Calculated properties

RhCo2 intermetallic (Immm), (001) slab, 15.4 Å film by LDA → DOS near EF (about ±0.2 eV) 1.703 states/eV per atom, spin polarization around the Fermi energy -17.87 %, maximum atom-resolved spin moment 1.667 μ_B
chromous fluoride (P21/c), (010) slab, 6.9 Å film by PBE+U → E_vac − E_VBM 5.43 eV
scandium aluminum nitride ScAl5N6 (C2/m), C-for-N substitution (CN) (site 2 of 2), 1 in 18 by PBEsol (remark: doubtful) → energy of substitution 4.47 eV
platinum disulphide (Pnnm) by PBEsol → formation enthalpy -0.23 eV/atom; vs measured: PtS2 (P-3m1): formation enthalpy -108.8 kJ/mol
tantalum boride Ta3B2, (100)-oriented slab, about 9 Å thick by PBE → unit cell dimension a 3.300 angstrom, lattice constant b 6.206 angstrom, average nearest-neighbor distance 2.172 angstrom, out-of-plane distance between the outermost atoms 8.070 angstrom
AlAsN2O (Cc), (010) slab, 11.6 Å film by PBEsol → surface energy 1.55 J/m2
palladium platinum germanide Pd5PtGe3 (Amm2), (010) slab, 17.3 Å film by PBE (remark: doubtful: it includes the strain energy of another functional's geometry) → surface energy 1.31 J/m2
rock-salt sodium bromide, (001) slab, 15.1 Å film by LDA+SOC → CBM depth below vacuum 2.74 eV; vs measured: NaBr (Fm-3m): electron affinity 0.4 eV (experimental parameter quoted from the review by Poole et al.)
indium monoantimonide-I by PBE+D3 → computed band gap 0.00 eV; vs measured: band gap 0.18 eV (sphalerite, at Γ)
WSSe (P-3m1), neutral S-site vacancy (VS), 24-atom cell, from the pure elements by PBEsol (remark: doubtful: it includes the strain energy of another functional's geometry) → ΔEf 3.47 eV
Mo3S4Se2 (Cm), isolated sheet, 2 layers by HSE06@PBE (remark: doubtful) → CBM depth below vacuum 3.72 eV
hafnium zirconium carbide HfZrC2 (R-3m), (10-10) slab, 4.7 Å film by r²SCAN → surface energy 4.16 J/m2